{"compound": "pyrochlore Ca₂Nb₂O₇", "experiment": "Ca2Nb2O7 (phase not stated): band gap = 4.3 eV (powder)", "method": "r2SCAN+rVV10", "calculated max. energy gap near EF [eV]": 1.984, "calculated energy gap between occupied and unoccupied states [eV]": 1.984}
{"compound": "Sc₂H₂ClBr₃", "space_group": "P3m1, no. 156", "system": "S-for-Br substitution (site 3 of 3), 1 in 12", "method": "rVV10", "remark": "doubtful: the moment doesn't fit the electron count, so bands are partly filled on this k-mesh", "calculated max. energy gap near EF [eV]": 2.379, "calculated energy gap between occupied and unoccupied states [eV]": 0.000}
{"compound": "PbTi₃O₇ (lead titanium oxide)", "space_group": "P2₁/m, no. 11", "system": "Sc-for-Ti substitution (site 3 of 3), 1 in 12", "method": "HSE06", "calculated max. energy gap near EF [eV]": 2.990, "calculated energy gap between occupied and unoccupied states [eV]": 0.000}
{"compound": "ordered ZnS₀.₂Se₀.₈", "space_group": "I4̄, no. 82", "system": "Te-for-Se substitution, 1 in 16", "experiment": "ZnS0.2Se0.8 (P63mc): band gap = 2.84 eV (nanostructure, UV-vis absorption edge)", "method": "r²SCAN", "calculated max. energy gap near EF [eV]": 1.953, "calculated energy gap between occupied and unoccupied states [eV]": 1.953}
{"compound": "SnGe₃S₂Te₂", "space_group": "Pm, no. 6", "system": "Al-for-Ge substitution (next to 1 S), 1 in 12", "method": "HSE06", "calculated max. energy gap near EF [eV]": 0.249, "calculated energy gap between occupied and unoccupied states [eV]": 0.000}
{"compound": "KGeH₃", "space_group": "P2₁/m, no. 11", "system": "Sn-for-Ge substitution, 1 in 6", "method": "HSE03", "calculated max. energy gap near EF [eV]": 2.905, "calculated energy gap between occupied and unoccupied states [eV]": 2.905}
{"compound": "In₄GaP₂As₃", "space_group": "P1, no. 1", "method": "HSE06", "calculated max. energy gap near EF [eV]": 0.741, "calculated energy gap between occupied and unoccupied states [eV]": 0.741}
{"compound": "La3Y2LuO9", "space_group": "P3m1", "system": "neutral La vacancy (site 2 of 3), 30-atom cell", "method": "PBEsol", "remark": "doubtful: the moment doesn't fit the electron count, so bands are partly filled on this k-mesh", "calculated max. energy gap near EF [eV]": 1.861, "calculated energy gap between occupied and unoccupied states [eV]": 0.000}
{"compound": "Pb₃SSe₂", "space_group": "C2/c, no. 15", "system": "Te-for-S substitution, 1 in 6", "method": "HSE06", "calculated max. energy gap near EF [eV]": 0.856, "calculated energy gap between occupied and unoccupied states [eV]": 0.856}
{"compound": "FrK₂NbO₄ (francium potassium niobium oxide)", "space_group": "I4̄2m, no. 121", "system": "neutral missing Fr atom, 32-atom cell", "method": "PBEsol", "calculated max. energy gap near EF [eV]": 3.865, "calculated energy gap between occupied and unoccupied states [eV]": 0.000}
{"compound": "Sc₂CrH₆ (scandium chromium hydride)", "space_group": "Fm3̄m, no. 225", "system": "Mn-for-Cr substitution, 1 in 4", "method": "HSE06", "remark": "doubtful", "calculated max. energy gap near EF [eV]": 1.268, "cell spin magnetic moment [Bohr magnetons]": 0.250, "maximum local spin moment [Bohr magnetons]": 0.029}
{"compound": "ordered AlP₀.₇₅As₀.₂₅", "space_group": "Pmm2, no. 25", "system": "Ga-for-Al substitution (next to 4 P), 1 in 16", "method": "HISS", "calculated max. energy gap near EF [eV]": 2.352, "calculated energy gap between occupied and unoccupied states [eV]": 2.352}
{"compound": "Sn₂TiO₄ (tin titanium oxide)", "space_group": "P4₂/mbc, no. 135", "system": "Si-for-Ti substitution, 1 in 4", "experiment": "Sn2TiO4 (P42/mbc): optical gap = 1.5 eV (roughly, the onset of the photovoltage, at an unstated temperature, by surface photovoltage spectroscopy, on a powder)", "method": "LAK", "calculated max. energy gap near EF [eV]": 1.207, "calculated energy gap between occupied and unoccupied states [eV]": 1.207}
{"compound": "In3Al2N5", "space_group": "R-3m", "experiment": "Al0.40In0.60N (alloy, P63mc): optical gap = 2.3 eV (film, 298 K, apparent gap, high residual carrier concentration, optical transmittance)", "method": "r2SCAN+SOC", "calculated max. energy gap near EF [eV]": 1.927, "calculated energy gap between occupied and unoccupied states [eV]": 1.927}
{"compound": "Cd4Zn4S3Se5", "space_group": "P3m1", "system": "Mg substituting for Zn (site 2 of 4), 1 in 12", "method": "DD-r2SCANH", "calculated max. energy gap near EF [eV]": 2.247, "calculated energy gap between occupied and unoccupied states [eV]": 2.247}
{"compound": "Y₃SbO₇", "space_group": "Cmcm, no. 63", "system": "Sc-for-Y substitution (8-fold site), 1 in 12", "method": "PBEsol", "calculated max. energy gap near EF [eV]": 3.028, "calculated energy gap between occupied and unoccupied states [eV]": 3.028}
{"compound": "InGaZnO₄ (indium gallium zinc oxide)", "space_group": "R3m, no. 160", "system": "Ca-for-In substitution, 1 in 4", "experiment": "undoped InGaZnO4 (phase not stated): band gap = 3.4 eV", "method": "PBEsol", "calculated max. energy gap near EF [eV]": 1.539, "calculated energy gap between occupied and unoccupied states [eV]": 0.000}
{"compound": "BiSb3S6", "space_group": "P21/m", "system": "Zn substituting for Sb (site 1 of 3), 1 in 12", "method": "r2SCAN+rVV10", "calculated max. energy gap near EF [eV]": 1.101, "calculated energy gap between occupied and unoccupied states [eV]": 0.000}
{"compound": "Ca₂LaFeO₆ (calcium lanthanum iron oxide)", "space_group": "R3̄, no. 148", "system": "Mn-for-Fe substitution, 1 in 4", "method": "r2SCAN+rVV10", "remark": "not the ground state; doubtful: the moment doesn't fit the electron count, so bands are partly filled on this k-mesh", "calculated max. energy gap near EF [eV]": 1.235, "calculated energy gap between occupied and unoccupied states [eV]": 0.000}
{"compound": "Mg₂PdO₄ (magnesium palladium oxide)", "space_group": "Cmmm, no. 65", "method": "WC", "calculated max. energy gap near EF [eV]": 1.696, "calculated energy gap between occupied and unoccupied states [eV]": 1.696}
{"compound": "Ga₄PAs₂Sb", "space_group": "P4̄2m, no. 111", "method": "HSE06", "calculated max. energy gap near EF [eV]": 0.860, "calculated energy gap between occupied and unoccupied states [eV]": 0.860}
{"compound": "NiBi₂F₈ (nickel bismuth fluoride)", "system": "neutral missing F atom (next to 2 Ni) in a sheet, 33-atom cell", "method": "HISS", "calculated max. energy gap near EF [eV]": 4.173, "calculated energy gap between occupied and unoccupied states [eV]": 0.729, "cell spin magnetic moment [Bohr magnetons]": 5, "maximum local spin moment [Bohr magnetons]": 1.815}
{"compound": "CaIn₂SnO₆ (calcium indium tin oxide)", "space_group": "R3, no. 146", "method": "LDA", "calculated max. energy gap near EF [eV]": 1.674, "calculated energy gap between occupied and unoccupied states [eV]": 1.674}
{"compound": "SnGe₈Si₃", "space_group": "P1, no. 1", "method": "r²SCAN", "calculated max. energy gap near EF [eV]": 0.299, "calculated energy gap between occupied and unoccupied states [eV]": 0.299}
{"compound": "CsKSeF₆", "space_group": "P312, no. 149", "system": "neutral H interstitial, 27-atom cell", "method": "HSE06", "calculated max. energy gap near EF [eV]": 5.055, "calculated energy gap between occupied and unoccupied states [eV]": 5.055, "cell spin magnetic moment [Bohr magnetons]": 1, "maximum local spin moment [Bohr magnetons]": 0.384}
{"compound": "Sr₃MnN₃ (strontium manganese nitride)", "space_group": "Cmcm, no. 63", "method": "HSE06", "calculated max. energy gap near EF [eV]": 1.388, "calculated energy gap between occupied and unoccupied states [eV]": 1.388, "maximum local spin moment [Bohr magnetons]": 1.883}
{"compound": "Ca₂BiTaO₆ (calcium bismuth tantalum oxide)", "space_group": "R3̄, no. 148", "system": "Pb-for-Bi substitution, 1 in 4", "method": "r2SCAN+rVV10", "calculated max. energy gap near EF [eV]": 1.695, "calculated energy gap between occupied and unoccupied states [eV]": 0.000}
{"compound": "MgZn7O8", "space_group": "C2", "system": "neutral Li interstitial, 32-atom cell", "method": "HSE06", "calculated max. energy gap near EF [eV]": 2.468, "calculated energy gap between occupied and unoccupied states [eV]": 0.000}
{"compound": "Mg2Zn4S3Se3", "space_group": "Cm", "system": "neutral Se vacancy (next to 1 Mg and 3 Zn), 48-atom cell", "method": "HSE06", "calculated max. energy gap near EF [eV]": 2.686, "calculated energy gap between occupied and unoccupied states [eV]": 2.686}
{"compound": "YAlN₂ (yttrium aluminum nitride)", "space_group": "P4̄m2, no. 115", "system": "Cd-for-Al substitution, 1 in 8", "method": "r²SCAN", "calculated max. energy gap near EF [eV]": 1.298, "calculated energy gap between occupied and unoccupied states [eV]": 0.000}
{"compound": "IrPTe", "space_group": "Pca2₁, no. 29", "system": "S-for-P substitution, 1 in 8", "method": "r2SCAN+D3(BJ)", "calculated max. energy gap near EF [eV]": 0.618, "calculated energy gap between occupied and unoccupied states [eV]": 0.000}
{"compound": "GeSb2Te4", "space_group": "R3m", "system": "Mg substituting for Ge, 1 in 4", "method": "r2SCAN+rVV10", "calculated max. energy gap near EF [eV]": 0.297, "calculated energy gap between occupied and unoccupied states [eV]": 0.297}